DFT results

FeNi (I41/amd) | DFT (r2SCAN) | magnetic moment: 1.84 μ_B/atom; vs observed: Fe0.5Ni0.5 (alloy, Fm-3m): saturation moment per atom 1.65 μB (magnetisation)
Sr16Nb7AsO24N8 (#38) | DFT (r2SCAN) | magnetic moment: 0.00 μ_B/atom
Ni2MnTe3 (#11) | DFT (r2SCAN) (remark: the magnetic order is undecided) | magnetic moment: 0.00 μ_B/atom
La12Y11InO24(O2)12 (#8) | DFT (r2SCAN) | magnetic moment: 0.00 μ_B/atom
La2Sn2SiO9 (#12) | DFT (r2SCAN) | magnetic moment: 0.00 μ_B/atom
Gd3Al2 (#136) | DFT (r2SCAN) | magnetic moment: 4.95 μ_B/atom; vs observed: Gd3Al2 (phase not stated): saturation moment per atom 4.29 μB (polycrystal)
Ca3HgFe12Ti16O48 (#146) | r²SCAN+U (remark: the magnetic order is undecided) | magnetic moment: 0.60 μ_B/atom
Bi7GeRu16O48 (#162) | DFT (r2SCAN) | magnetic moment: 0.00 μ_B/atom
NaCuIn2Te4 (I-4) | r²SCAN+rVV10 | magnetic moment: 0.00 μ_B/atom
Au2Ga2Sn (#194) | DFT (r2SCAN) | magnetic moment: 0.00 μ_B/atom
Bi5PS6 (#12) | DFT (r2SCAN) | magnetic moment: 0.00 μ_B/atom
HgGaSbTe (#160) | r²SCAN+rVV10 | magnetic moment: 0.00 μ_B/atom
AgMn6As7O24 (#11) | r²SCAN+U | magnetic moment: 0.00 μ_B/atom
Zn4TeSe2S (#82) | HSE06+D3 | magnetic moment: 0.00 μ_B/atom
TiGeTe6 (#12) | r²SCAN+rVV10 | magnetic moment: 0.00 μ_B/atom
Sr2Ca3Pb3 (#193) | DFT (r2SCAN) | magnetic moment: 0.00 μ_B/atom
Ba3SrO4 (#160) | r²SCAN0 | magnetic moment: 0.00 μ_B/atom
BaRuO4 (#14) | DFT (r2SCAN) | magnetic moment: 0.00 μ_B/atom
NiAu(CN)4 (#63) | r²SCAN+rVV10 | magnetic moment: 0.00 μ_B/atom
normal spinel nickel aluminate | DFT (r2SCAN) | magnetic moment: 0.00 μ_B/atom
Pb24Ti7SiO40 (P1) | r²SCANh | magnetic moment: 0.00 μ_B/atom
Bi3O2S3 (#139) | r²SCAN+rVV10 | magnetic moment: 0.00 μ_B/atom
NdCoSi2 (#63) | DFT (r2SCAN) (remark: 4f moments left out) | magnetic moment: 0.00 μ_B/atom
In18VMo2O36 (P1) | DFT (r2SCAN) (remark: the magnetic order is undecided) | magnetic moment: 0.02 μ_B/atom
SrNdAlO4 (Cmcm) | hybrid DFT (HSE06) (remark: 4f moments left out) | magnetic moment: 0.00 μ_B/atom
Na15Ge4 (#220) | DFT (r2SCAN) (remark: the magnetic order is undecided) | magnetic moment: 0.04 μ_B/atom
Hf2Pd3Zn (#164) | DFT (r2SCAN) | magnetic moment: 0.00 μ_B/atom
Sr3Ni4As4 (Immm) | DFT (r2SCAN) | magnetic moment: 0.00 μ_B/atom
Cu8Al (#139) | DFT (r2SCAN) | magnetic moment: 0.00 μ_B/atom
BaHgSe2 (#26) | r²SCAN+rVV10 | magnetic moment: 0.00 μ_B/atom
Ba6Pt2Zn (#162) | DFT (r2SCAN) | magnetic moment: 0.00 μ_B/atom
LaRhPt2 (#166) | DFT (r2SCAN) | magnetic moment: 0.00 μ_B/atom